First-principles data

SrBaMg4Sb4 [P2/m] by PET-OMat-S (machine-learned potential) (remark: without LO-TO splitting) → highest-frequency Γ mode without LO–TO splitting 253 cm⁻¹
Ta3NbS8, sheet, +2% biaxial strain in its plane by PET-MAD-S 1.6 (machine-learned potential) (remark: without LO-TO splitting) → highest-frequency Γ mode without LO–TO splitting 363 cm⁻¹
cubic boron monoarsenide, (001) plane strained biaxially by -0.8% by PBE (remark: without LO-TO splitting) → highest-frequency Γ mode without LO–TO splitting 688 cm⁻¹; vs experimental value: unstrained BAs (zinc blende, F-43m): highest zone-centre phonon = 698 cm⁻¹ (single crystal, 294 K, Raman spectroscopy)
In₂GaAsSb₂ [P3m1] by PET-OMat-S (machine-learned potential) (remark: without LO-TO splitting) → highest-frequency Γ mode without LO–TO splitting 198 cm⁻¹
SrSc₂ZrO₆ [P2₁/c] by MACE-MPA-0 (machine-learned potential) (remark: without LO-TO splitting) → highest-frequency Γ mode without LO–TO splitting 796 cm⁻¹
SnSi4Ge5 [I-4m2], -3.6% biaxial strain in the (001) plane by GFN1-xTB (tight binding) (remark: without LO-TO splitting) → highest-frequency Γ mode without LO–TO splitting 365 cm⁻¹
InGa₂P₂As [P3m1], pressure: 6 GPa by PET-MAD-S 1.6 (machine-learned potential) (remark: without LO-TO splitting) → highest-frequency Γ mode without LO–TO splitting 388 cm⁻¹
ZrAl₂Sn [Pmm2] by PBE (remark: without LO-TO splitting) → highest-frequency Γ mode without LO–TO splitting 245 cm⁻¹
C40 chromium disilicide, +1.2% uniaxial strain parallel to [0001] by PBE (remark: without LO-TO splitting) → highest-frequency Γ mode without LO–TO splitting 458 cm⁻¹; vs experimental value: unstrained CrSi2 (P6422): highest zone-centre phonon = 456 cm⁻¹ (single crystal, 295 K, circularly polarised Raman)
Cd₃HgZn₂Se₆ [Cm] by Stillinger-Weber (force field) (remark: without LO-TO splitting) → highest-frequency Γ mode without LO–TO splitting 309 cm⁻¹
wurtzite cadmium(II) sulfide by PET-MAD-S 1.6+D3(BJ) (machine-learned potential) (remark: without LO-TO splitting) → highest-frequency Γ mode without LO–TO splitting 306 cm⁻¹; vs experimental value: CdS (F-43m): highest zone-centre phonon = 246 cm⁻¹ (film, 4.1 nm, 100 K, in situ resonant Raman)
ScLuGa₂O₆ [P3̄m1] by MACE-MPA-0 (machine-learned potential) (remark: without LO-TO splitting) → highest-frequency Γ mode without LO–TO splitting 651 cm⁻¹
NaInS₂ [I4̄2d] by PET-MAD-S 1.6 (machine-learned potential) (remark: without LO-TO splitting) → highest-frequency Γ mode without LO–TO splitting 335 cm⁻¹; vs experimental value: NaInS2 (rhombohedral layered, R-3m): highest zone-centre phonon = 293 cm⁻¹ (film, 300 K, Raman)
tin(II) sulfate (SnSO₄) [Pnma] by rVV10 (remark: without LO-TO splitting) → highest-frequency Γ mode without LO–TO splitting 1140 cm⁻¹
NbNiAl₂ [I4/mmm] by r²SCAN (remark: without LO-TO splitting) → highest-frequency Γ mode without LO–TO splitting 345 cm⁻¹
W₂Mo₂S₅Se₃ [P3m1], (0001) plane strained biaxially by +2.4% by GFN1-xTB (tight binding) (remark: doubtful: it relaxed to a cell whose proportions differ from the given one's by over 8%; without LO-TO splitting) → highest-frequency Γ mode without LO–TO splitting 422 cm⁻¹
CsCl-type ruthenium monosilicide [Pm3̄m], -3% uniaxial strain parallel to [001] by RPBE (remark: without LO-TO splitting) → highest-frequency Γ mode without LO–TO splitting 234 cm⁻¹
Al₃PAs₂ [P3m1], (0001) plane strained biaxially by +1.2% by PBEsol (remark: without LO-TO splitting) → highest-frequency Γ mode without LO–TO splitting 422 cm⁻¹
Ti₂Nb₂MoC₅ [R3̄m] by MACE-MPA-0 (machine-learned potential) (remark: without LO-TO splitting) → highest-frequency Γ mode without LO–TO splitting 682 cm⁻¹
InAl4N5 [R-3m] by SevenNet-l3i5 (machine-learned potential) (remark: without LO-TO splitting) → highest-frequency Γ mode without LO–TO splitting 882 cm⁻¹
beta-trigermanium tetranitride [P6₃/m], +3% biaxial (0001) strain at constant perpendicular cell length by PBE (remark: without LO-TO splitting) → highest-frequency Γ mode without LO–TO splitting 799 cm⁻¹; vs experimental value: unstrained Ge3N4 (Fd-3m): highest zone-centre phonon = 856 cm⁻¹ (powder, Raman spectroscopy)
collapsed tetragonal calcium iron arsenide, (110) plane strained biaxially by -2.4% by PET-OMat-S (machine-learned potential) (remark: without LO-TO splitting) → highest-frequency Γ mode without LO–TO splitting 327 cm⁻¹
carbon (C) [R3̄m], (0001) plane strained biaxially by +1.6% by GFN1-xTB (tight binding) (remark: without LO-TO splitting) → highest-frequency Γ mode without LO–TO splitting 1405 cm⁻¹; vs experimental value: unstrained C (diamond, Fd-3m): highest zone-centre phonon = 1332.3 cm⁻¹ (Raman)
Cd₃S₂Te [P3m1] by PBE (remark: without LO-TO splitting) → highest-frequency Γ mode without LO–TO splitting 272 cm⁻¹